compound & symmetry & system & method & remark & result & measured \\
\hline
Li$_6$SbBi & #166 & neutral Bi on the Sb site, biaxially strained by -0.5% in the (0001) plane ({111} in cubic notation), cell of 32 atoms, elemental reference states & PBE+D3 & doubtful: it includes the strain energy of another functional's geometry & formation enthalpy 0.41 eV & - \\
WMn & #221 & - & GGA-PBE & doubtful: it includes the strain energy of another functional's geometry & mixing energy relative to W and Mn in the Im$\bar{3}$m structure 60.14 meV/atom & - \\
InGa5As2PSb3 & Cm & - & LDA & - & calculated bandgap energy 0.00 eV & - \\
Sn$_5$MgO$_6$ & #25 & sheet, 2 monolayers & PBEsol+D3 & doubtful & electron affinity χ 3.57 eV & - \\
AlIn$_3$P$_4$ & #25 & neutral P vacancy (next to 4 In), simulation box of 32 atoms & HSE & - & calculated largest gap near E$_F$ 0.618 eV; calculated HOMO-LUMO energy gap ΔE$_{HL}$ 0.185 eV; M$_{tot}$ per cell 1 μB; highest spin magnetic moment among all atomic sites 0.067 μB & AlIn3P4 (alloy, P63mc): band gap = 2.05 eV (nanostructure, 300 K, cathodoluminescence) \\
Janus SnSSe & P3m1 & sheet, 2 layers & HSE06@PBE & - & calculated direct band gap 1.884 eV & - \\
In2Bi & P63/mmc & (11-20) surface, 11.0 Å film & GGA-PBE & doubtful & electronic DOS in a window of about ±0.2 eV centered on the Fermi energy 0.491 states/eV per atom & - \\
AlScO$_3$ & #155 & substitutional F on the O site (next to 2 Al), F doping level: 16.7% & SCAN & - & calculated largest gap near E$_F$ 3.854 eV; calculated HOMO-LUMO energy gap ΔE$_{HL}$ 0.576 eV & - \\
InAl$_3$Sb$_3$N & #160 & - & GGA-PBE & - & ΔE$_f$ -0.08 eV/atom & - \\
Hf$_4$Se$_7$Te & #6 & substitutional Br on the Se site (site 4 of 7), substituted fraction x = 1/14 & MACE-MPA-0+D3(BJ) (machine-learned potential) & - & energy of substitution -0.25 eV & - \\
LiAsF$_6$ & #148 & substitutional Si on the As site, substituted fraction x = 1/4 & WC & - & energy of substitution -3.10 eV & - \\
SnSi$_5$C$_6$ & #6 & substitutional Ga on the Si site (site 1 of 5), substituted fraction x = 1/10 & LDA & doubtful: it includes the strain energy of another functional's geometry & energy of substitution 2.40 eV & - \\
SbAlSe$_3$ & #156 & - & PBE+D3(BJ) & - & elastic tensor component C$_{13}$ 17.41 GPa; elastic tensor component C$_{33}$ 45.46 GPa; elastic tensor component C$_{44}$ 9.28 GPa; Poisson's ratio from the Hill-averaged bulk and shear moduli 0.304 & - \\
Ge$_4$SOSeTe & #6 & - & optB86b-vdW & - & cell volume per atom 22.4 Å^3/atom & - \\
Al$_4$P$_3$N & - & sheet & GGA-PBEsol & - & ionization potential 5.30 eV & - \\
InGaAlAs3 & P3m1 & (11-20) surface, 8.2 Å film & LDA & - & ionization potential 5.30 eV & - \\
NbTa$_2$Si$_6$ & #21 & neutral Nb vacancy, 36-atom supercell, referenced to the pure elements & GGA-PBE & - & formation enthalpy 3.74 eV & - \\
Cu$_5$Mg$_3$ & #38 & (010)-oriented surface, film thickness 12.0 Å & GGA-PBEsol & - & γ$_{surf}$ 1.49 J m-2 & - \\
CoIrGe$_2$ & #4 & - & GGA-PBEsol & - & lowest zone-center optical phonon frequency (negative if imaginary) 70.35 cm-1 & - \\
Al$_2$GaAs$_3$ & #71 & (001)-oriented surface, film thickness 22.4 Å & r²SCAN & - & electronic DOS in a window of about ±0.2 eV centered on the Fermi energy 0.408 states/eV per atom & - \\
Au$_2$Pd & #139 & - & EAM (force field) & - & cell volume per atom 16.2 Å^3/atom & - \\
HfSiC$_2$ & #156 & substitutional La on the Hf site (site 3 of 3), substituted fraction x = 1/12 & GGA-PBE & - & M$_{tot}$ per cell 1 μB; highest spin magnetic moment among all atomic sites 0.204 μB & - \\
orthorhombic GeS & Pnma & Te substituting for S, 1 in 16 & LDA & - & calculated largest gap near E$_F$ 0.974 eV; calculated HOMO-LUMO energy gap ΔE$_{HL}$ 0.974 eV & undoped GeS (Pnma): band gap = 1.59 eV (single crystal, room-temperature absorption) \\
petříčekite (CuSe$_2$) & - & (100)-oriented surface, film thickness 12.4 Å & optB88-vdW & - & calculated bandgap energy 0.00 eV & bulk CuSe2 (phase not stated): band gap = 0 eV (a metal, no gap) \\
MoWS$_2$Te$_2$ & #6 & sheet, 2 monolayers & LDA & - & electronic DOS in a window of about ±0.2 eV centered on the Fermi energy 0.351 states/eV per atom & - \\
Pb2ZrTiO6 & Amm2 & - & GGA-PBEsol & - & calculated direct band gap 2.200 eV & - \\
W$_3$Ge$_2$Si$_4$ & #12 & (100)-oriented surface, film thickness 5.9 Å & LDA & - & electronic DOS in a window of about ±0.2 eV centered on the Fermi energy 0.444 states/eV per atom & - \\
TlScS$_2$ & #194 & substitutional Sn on the Sc site, Sn doping level: 12.5% & PBE0 & doubtful & M$_{tot}$ per cell 0.500 μB; highest spin magnetic moment among all atomic sites 0.124 μB & - \\
Hg$_3$MgLi$_4$ & #229 & - & r²SCAN & - & cell volume per atom 17.9 Å^3/atom & - \\
In2PAs & R3m & (11-20) surface, 8.5 Å film & r²SCAN & - & mean distance to the closest neighbouring atom 2.565 Å; separation of the film's two opposite outermost atomic planes 7.082 Å; smallest interatomic separation 2.516 Å & - \\
cubic NiP$_2$ & - & (001)-oriented surface, film thickness 10.8 Å & WC & doubtful: it includes the strain energy of another functional's geometry & γ$_{surf}$ 1.39 J m-2 & - \\
NiCoFe$_2$ & #123 & - & MEAM (force field) & - & G$_{VRH}$ 70.79 GPa; E$_{VRH}$ 190.1 GPa; elastic tensor component C$_{11}$ 334.3 GPa; elastic tensor component C$_{12}$ 74.56 GPa; elastic tensor component C$_{13}$ 180.0 GPa; elastic tensor component C$_{33}$ 293.0 GPa & - \\